First-principles data

Calculations on ordered PbSnTe1.5Se0.5 [I4/mmm, tetragonal] with PET-OMat-S (machine-learned potential) yield a volume per atom of 33.1 Å^3/atom.

Calculations on Ni6Pd3Co2Mn [Pm, monoclinic] with DFT (PBEsol) yield a volume per atom of 11.8 Å^3/atom.

With PET-OMAD-S+D3(BJ) (machine-learned potential), we obtain for Bi2Sb2SSe5 [Pm] a volume per atom of 25.2 Å^3/atom.

Calculations on beta-strontium disilicide with DFT (PBE) yield a volume per atom of 22.9 Å^3/atom. As measured, it has a volume of 22.63 Å³/atom (diffraction).

Calculations on Bi5SnNa2 [I4/mmm, tetragonal] with WC yield a volume per atom of 29.5 Å^3/atom.

With MACE-MPA-0 (machine-learned potential), we obtain for Fe3Ni2 [R-3m] a volume per atom of 11.7 Å^3/atom.

With DFT (PBE), we obtain for ordered AlSb0.75As0.25 [P-43m, cubic] a volume per atom of 28.3 Å^3/atom.

Calculations on bismuth disulfide [C2/m, monoclinic] with SevenNet-0 (machine-learned potential) yield a volume per atom of 24.8 Å^3/atom.